Mo5 Nb2 Ta1 (No. 139), biaxially strained by -0.5% in the (001) plane by rev-vdW-DF2 -> DOS within ~0.2 eV of E_F 0.539 states/eV per atom, E_strained − E_unstrained 1.124 meV atom⁻¹, mean in-plane stress σ_∥ (positive = tensile) -2.253 GPa
Ba6 Hf1 O8 (No. 225), 4 GPa by AK13 -> computed minimum direct band gap 4.076 eV
C1 Si5 (No. 156), constrained to the Ge5C lattice by PBEsol -> computed band gap E_g 0.00 eV
RbIrS2 (R3m) by PBEsol (remark: without LO-TO splitting) -> highest optical phonon frequency at Γ 344 cm-1
F8 Mg1 O2 V2 (No. 12) by LDA -> E_f -3.07 eV/atom
Ge4Se2STe (Cmmm) by r²SCAN -> lowest zone-centre optic mode frequency (negative when imaginary) -132.2 cm-1
Au5 Pd1 (No. 65) by PBEsol (remark: without LO-TO splitting) -> highest optical phonon frequency at Γ 168 cm-1
ScRhPt2 (P4/mmm) by PET-OMat-S (machine-learned potential) -> E_f -0.92 eV/atom
ordered Cd0.2Zn0.8S0.6Se0.4 (No. 160) by PBEsol -> electron effective mass m* 0.13 m_e
ordered W0.75Mo0.25Se0.5Te1.5 (No. 156) by PBE0 -> computed band gap E_g 1.28 eV
FeAgO4 (I-4) by PBEsol+SOC -> computed band gap E_g 0.00 eV
Al2 Sc3 Zn1 (No. 123) by LDA (remark: doubtful: it includes the strain energy of another functional's geometry) -> E_f -0.45 eV/atom
Ge1 Li2 Pb1 S3 Se1 (No. 8), biaxially strained by +1% in the (010) plane by LAK -> computed band gap E_g 2.64 eV
Hf2 Sc9 Zr1 (No. 71), uniaxially strained by -2.25% along [010], zero transverse strain by PBEsol -> DOS within ~0.4 eV of E_F 1.430 states/eV per atom, E_strained − E_unstrained 2.815 meV atom⁻¹, uniaxial stress (+ tensile, − compressive) -2.140 GPa
Ge1 In1 S3 (No. 12), biaxially strained by -1% in the (001) plane by r²SCAN+D3(BJ) -> lattice parameter a 12.21 Å, b-axis lattice constant 3.591 Å, c-axis lattice parameter 10.24 Å, mass per unit volume 4.193 g/cm³, ⟨d_NN⟩ 2.307 Å, distance from sulfur to the closest atom in its first coordination shell 2.218 Å
Cu3 Sb1 Zn2 (No. 164) by r²SCAN -> mass per unit volume 8.182 g/cm³, ⟨d_NN⟩ 2.531 Å, lattice parameter a 4.152 Å, c-axis lattice parameter 6.023 Å, Cu-site bond distance averaged over the first neighbor shell 2.889 Å
Be1 Ge2 P1 Sb3 Zn1 (No. 1), constrained to the BeZnSi2Sb3P lattice by r²SCAN -> ⟨d_NN⟩ 2.330 Å, mean distance d_avg of the 4 nearest atoms from the Ge site 2.549 Å
Al1 Ba1 Cu1 Si2 (No. 119), uniaxial [001] strain of +0.8% by r²SCAN -> computed band gap E_g 0.00 eV
VAlB (Cmcm) by PBEsol -> cell volume per atom 10.8 A^3/atom
Nb3N (R-3c) by r²SCAN+SOC -> E_f -0.72 eV/atom
Cs1 Ir3 Rb2 S6 (No. 8), biaxially strained by -1% in the (001) plane by MS-B86bl -> E_strained − E_unstrained 2.749 meV atom⁻¹, mean in-plane stress σ_∥ (positive = tensile) -1.939 GPa
tellurium(IV) oxide (No. 26) by DD-r²SCANH -> computed band gap E_g 5.15 eV [experimental value: TeO2 (α, P41212): optical gap 3.75 eV]
CaZrCl6 (Fm-3m) by DD-r²SCANH -> computed band gap E_g 6.59 eV
Pd2 W1 (No. 71), +3% (001) biaxial strain, out-of-plane dimension fixed by r²SCAN-L -> DOS within ~0.2 eV of E_F 0.625 states/eV per atom, ⟨v_F⟩ 4.801 10⁵ m/s, E_strained − E_unstrained 43.09 meV atom⁻¹, mean in-plane stress σ_∥ (positive = tensile) 14.44 GPa
ordered Cd0.25Hg0.25Zn0.5S (No. 8), uniaxial [010] strain of -0.75% by Stillinger-Weber (force field) -> E_strained − E_unstrained 0.393 meV atom⁻¹, uniaxial stress (+ tensile, − compressive) -0.734 GPa
Ag2 Ru1 Zr1 (No. 123) by vdW-DF-cx -> cell volume per atom 16.7 A^3/atom
Li7O2I3 (I4/mmm) by r²SCAN -> E_f -1.72 eV/atom
C3 Mo1 Nb1 V2 (No. 160) by HSE06 -> cell volume per atom 10.6 A^3/atom
Al4 Ir5 Mo2 Ru1 (No. 139), uniaxial [100] strain of +0.8% by r²SCAN (remark: without LO-TO splitting) -> highest optical phonon frequency at Γ 400 cm-1
CuAu-ordered copper indium disulfide by PET-OMat-S (machine-learned potential) (remark: without LO-TO splitting) -> highest optical phonon frequency at Γ 289 cm-1 [experimental value: CuInS2 (I-42d): highest zone-centre phonon 328 cm⁻¹ (infrared spectroscopy)]
SrPb4S5 (Immm) by GW (G₀W₀@HSE06) -> computed band gap E_g 1.57 eV
Bi2 Ni1 (No. 12) by r²SCAN -> distance from bismuth to the closest atom in its first coordination shell 2.717 Å, longest Bi bond length in the first coordination shell 2.931 Å